Computed values

Compound  Symmetry  System  Method  Remark  Energy of formation [eV per atom]  experiment
LiAsSe2  Cc  -  PW91  -  -0.58  -
MgCdSe2  I-42d  -  PET-OMat-S (machine-learned potential)  -  -0.94  -
La3Ag4Sn4  Immm  -  PET-MAD-S 1.6 (machine-learned potential)  -  -0.64  -
Bi2Sb2S3Te2Se  Cm  -  PBE+D3(BJ)  -  -0.28  -
SnBiSbS4  R3m  -  rev-vdW-DF2  -  -0.45  -
Ge5Si7  P3m1  -  GGA-PBEsol  -  0.03  -
Ti2NbCN2  Immm  -  SevenNet-0 (machine-learned potential)  -  -1.33  -
BiInSb4Te9  Cm  -  PBE+D3(BJ)  -  -0.16  -
GaAl4As3Sb2  R3m  -  MACE-MPA-0 (machine-learned potential)  -  -0.30  -
Hf3TiAuZn  Cm  -  optB88-vdW  doubtful: it includes the strain energy of another functional's geometry  -0.31  -
CaSeO3  Pnma  -  r²SCAN  doubtful: it includes the strain energy of another functional's geometry  -2.04  -
4H-GaSe  -  atomically thin sheet, 1 layer  GGA-PBE  doubtful: it includes the strain energy of another functional's geometry  -0.59  -
In4As3P  P-43m  -  GGA-PBE  -  -0.23  -
Sn5Ge3Si2  R3m  -  GGA-PBE  doubtful: it includes the strain energy of another functional's geometry  0.13  -
MgZn2  Cmcm  -  PET-OMat-S (machine-learned potential)  -  -0.06  MgZn2 (P63/mmc): formation enthalpy = -41.4 kJ/mol (298 K, acid solution calorimetry)
In2GaAlSbAs3  Cm  -  PET-OMAD-S (machine-learned potential)  -  -0.19  -
Nb2Ti2C3N  I4/mmm  -  MACE-MPA-0 (machine-learned potential)  -  -0.94  -
Rb2SnBr3I3  Fmm2  -  PET-OMAD-S (machine-learned potential)  -  -1.17  -
Mg6CoNi2  P2  -  MACE-MPA-0 (machine-learned potential)  -  -0.09  -
HfZrS4  P2/m  sheet, 1 layer  r2SCAN+D3(BJ)-ATM  -  -1.82  -
Hf3Zr3N6S2O  Cm  -  GGA-PBEsol  -  -1.89  -
HfZr2TiSi3Ge  Pm  -  PET-OMAD-S (machine-learned potential)  -  -0.90  -
SnSi2Ge3C6  Cm  -  r²SCAN  -  0.22  -
HfSiO4  Cmmm  -  revPBE  doubtful: it includes the strain energy of another functional's geometry  -2.73  HfSiO4 (hafnon (zircon structure), I41/amd): formation enthalpy = -2050.6 kJ/mol (298 K, drop solution calorimetry)
ZrTiO4  P2/c  -  SevenNet-l3i5 (machine-learned potential)  -  -3.17  ZrTiO4 (Pbcn): formation enthalpy = -2024.1 kJ/mol (298 K)
Ti3In  Imm2  -  GGA-PBEsol  -  -0.08  -
GaBAs2  Pmn21  -  PET-MAD-S 1.6 (machine-learned potential)  -  -0.15  -
Zn6TeS2Se3  C2  -  PET-OMAD-S+D3(BJ) (machine-learned potential)  -  -0.63  -
In3GaSb2P2  Cmm2  -  PET-MAD-S 1.6 (machine-learned potential)  -  -0.25  -
Zn2SnSiO6  R3  -  SevenNet-l3i5+D3(BJ) (machine-learned potential)  -  -1.87  -
NiCu4  R-3m  -  GGA-PBEsol  -  0.00  -
In2Ga2AlPAs4  Cm  -  PET-OMat-S (machine-learned potential)  -  -0.32  -